Computed values

We ran DFT-PBEsol on WMo [Cmmm] (remark: doubtful) and found that its average band velocity magnitude at EF is 7.940 10⁵ m/s.

We ran DFT-PBE on Co2PtNi9 [P4/mmm] and found that its density of states within about 0.4 eV of the Fermi energy is 1.441 states/eV per atom, its spin polarization ratio near the Fermi energy is -66.36 % and its max. atomic spin moment ms is 1.779 μB.

We ran DFT-PBE on SnSiO4 [C222_1] and found that its cell volume per atom is 17 Å³/atom.

When BaPtSb [P-6m2] is calculated with DFT-PBE, the density of states within about 0.2 eV of the Fermi energy is 0.665 states/eV per atom.

We ran DFT (r2SCAN) on Ga2AlPAs2 [P3m1] (+1.5% biaxial strain in the (11-20) plane) (remark: doubtful) and found that its average ε∞ is 9.945 and its directionally averaged long-wavelength refractive index is 3.154.

We ran GW (G₀W₀@PBE) on wurtzite BAs and found that its calculated Eg (direct) is 2.760 eV. As measured, BAs (zinc blende, F-43m) has a smallest direct gap of 4.12 eV (300 K, spectroscopic ellipsometry).

We ran PET-MAD-S 1.6 (machine-learned potential) on Ge3N4 [P31c] and found that its G_Hill is 97.40 GPa, its isotropic Young's modulus in the Voigt–Reuss–Hill (VRH) scheme is 247.5 GPa, its second-order elastic constant C11 is 311.9 GPa, its second-order elastic constant C12 is 118.0 GPa, its second-order elastic constant C13 is 104.8 GPa and its second-order elastic constant C33 is 339.7 GPa. When Ge3N4 (Fd-3m) is measured, the shear modulus is 188 GPa (laser ultrasonics).

When HfVN2 [P4/mmm] is calculated with SevenNet-0 (machine-learned potential) (remark: without LO-TO splitting), the highest optical phonon frequency at Γ is 412 cm-1.

We ran DFT (r2SCAN) on SnSi4C5 [I-4m2] (-0.75% biaxial strain in the (100) plane) and found that its calculated Eg (direct) is 1.490 eV.

We ran DFT-PBE on ZrGeSiN4 [Pm] and found that its directionally averaged hole effective mass (harmonic mean) is 1.583 m_e.

When In3Al2N2Sb3 [Imm2] is calculated with TPSS (remark: doubtful: it includes the strain energy of another functional's geometry), the ΔHf is 0.0 eV atom⁻¹.

We ran PBE+D3(BJ) on Janus SnSSe [P3m1] and found that its G_Hill is 21.23 GPa, its isotropic Young's modulus in the Voigt–Reuss–Hill (VRH) scheme is 52.98 GPa, its second-order elastic constant C11 is 113.1 GPa, its second-order elastic constant C12 is 30.72 GPa and its second-order elastic constant C13 is 15.54 GPa.